| crystal | space group | case | functional | remark | highest phonon wavenumber at q = 0 (without LO–TO splitting) [cm^-1] | measured |
|---|---|---|---|---|---|---|
| δ′-LiAl₃ | Pm-3m, no. 221 | uniaxial [111] strain of +0.75% | DFT (LDA) | without LO-TO splitting | 381 | - |
| CaHgBi | F-43m | on the lattice of CaAuBi | PET-MAD-S 1.6 (machine-learned potential) | without LO-TO splitting | 167 | - |
| NiAgCu2 | P2 | - | EAM (force field) | without LO-TO splitting | 255 | - |
| cubic PbGe | F-43m, no. 216 | - | DFT-PBE | without LO-TO splitting | 176 | - |
| monoclinic EuYbMg₄Bi₄ | C2/m, no. 12 | - | SevenNet-0 (machine-learned potential) | without LO-TO splitting | 217 | - |
| WSe2 | P42/mnm | - | PET-OMAD-S (machine-learned potential) | without LO-TO splitting | 303 | WSe2 (P63/mmc): highest zone-centre phonon 310 cm⁻¹ (resonant Raman scattering) |
| tetragonal Sr₂ScNbO₆ | P4/mmm, no. 123 | - | SevenNet-0 (machine-learned potential) | without LO-TO splitting | 757 | - |
| rhombohedral Pb₂SnHg₂S₅ | R3m, no. 160 | - | PET-MAD-S 1.6 (machine-learned potential) | without LO-TO splitting | 230 | - |
| LiCdO2 | R-3m | - | SevenNet-l3i5 (machine-learned potential) | without LO-TO splitting | 378 | - |
| InCu7O4 | C2/m | - | MACE-MPA-0 (machine-learned potential) | without LO-TO splitting | 627 | - |
| trigonal CdZnS₂ | P3m1, no. 156 | -4.5% equibiaxial strain in (0001) | DFT-PBE | without LO-TO splitting | 344 | - |
| cubic InN | - | - | PET-MAD-S 1.6 (machine-learned potential) | without LO-TO splitting | 458 | InN (F-43m): highest zone-centre phonon 457 cm⁻¹ (film, Raman scattering) |
| fluorite-type CoSi₂ | - | - | DFT (r2SCAN) | without LO-TO splitting | 351 | - |
| orthorhombic SiGe | Pmm2, no. 25 | -1.5% equibiaxial strain in (001) | Tersoff (force field) | without LO-TO splitting | 518 | Si0.5Ge0.5 (diamond-type random alloy, Fd-3m): highest zone-centre phonon 490 cm⁻¹ (film, 300 K, Raman scattering) |
| CdI₂ | - | 2D sheet, in-plane strain: +2%, biaxial | vdW-DF2 | without LO-TO splitting | 130 | - |
| tetragonal SiO₂ | I4₁/amd, no. 141 | +4.5% equibiaxial strain in (100) | DFT-PBEsol | without LO-TO splitting | 967 | unstrained SiO2 (P42/mnm): highest zone-centre phonon 966.2 cm⁻¹ (Raman) |
| rhombohedral SrAg₄SbBi | R3m, no. 160 | - | SevenNet-0 (machine-learned potential) | without LO-TO splitting | 120 | - |
| rhombohedral CaCN₂ | R-3m, no. 166 | - | optB88-vdW | without LO-TO splitting | 2012 | highest zone-centre phonon 2031 cm⁻¹ (powder, IR absorption) |
| beta-Sn | - | uniaxial [110] strain of -2.4% | DFT-PBE | without LO-TO splitting | 126 | unstrained Sn (β-Sn, I41/amd): highest zone-centre phonon 132.5 cm⁻¹ (Γ5 mode, neutron scattering) |
| rhombohedral In₃Al₂P₅ | R3m, no. 160 | - | DFT-PBE | without LO-TO splitting | 439 | - |
| rhombohedral AgTaS₃ | R3c, no. 161 | - | vdW-DF-cx | without LO-TO splitting | 461 | - |
| wurtzite GaSb | P6₃mc, no. 186 | -2% equibiaxial strain in (10-10) | DFT-PBEsol | without LO-TO splitting | 231 | GaSb (F-43m): highest zone-centre phonon 226 cm⁻¹ (by Raman scattering, on a bulk sample) |
| Mg2Pb | Fm-3m | - | DFT (r2SCAN) | without LO-TO splitting | 216 | - |
| 3C-SiC | F-43m, no. 216 | uniaxial [001] strain of -1% | non-SCC DFTB (tight binding) | without LO-TO splitting | 775 | unstrained SiC (3C (zinc blende), F-43m): highest zone-centre phonon 797.5 cm⁻¹ (292 K, FTIR reflectance) |